{"formula": "LiPH2S2", "sg": "C2/m", "xc": "DFT-HSE06", "calculated least direct gap [eV]": 3.62}
{"formula": "TaTiTe4", "sg": "P2/m", "xc": "r²SCAN+rVV10", "formation energy [eV per atom]": -0.61}
{"formula": "Tl12PdLa4", "sg": "Im-3m", "xc": "r²SCAN, Reuss's bound at 300 K", "Reuss bulk modulus at 300 K by r2SCAN [GPa]": 49.7}
{"formula": "CaGe3Te4", "sg": "R3m", "xc": "r²SCAN+rVV10", "density-of-states mass of the electrons [mₑ]": 0.48, "electron mass in the lightest direction [mₑ]": 0.15, "electron mass in the heaviest direction [mₑ]": 0.42, "electrons' distance to the next band at their edge [eV]": 0.00, "density-of-states mass of the holes [mₑ]": 2.80, "hole mass in the lightest direction [mₑ]": 0.44}
{"formula": "BiLaLiSb", "sg": "P4/nmm", "xc": "DFT-r2SCAN", "resistivity at 300 K [μΩ cm]": 37.7}
{"formula": "VMgAgO4", "sg": "Cmcm", "xc": "r²SCAN+rVV10", "formation energy [eV per atom]": -2.25}
{"formula": "Th3Y", "sg": "R-3m", "xc": "DFT-r2SCAN", "net magnetic moment [μB per atom]": 0.00}
{"formula": "WLi4O5", "sg": "I4", "xc": "DFT-HSE06", "calculated band gap [eV]": 4.96, "experiment": "WLi4O5 (P-1): band gap = 4.12 eV (powder, UV-Vis diffuse reflectance)"}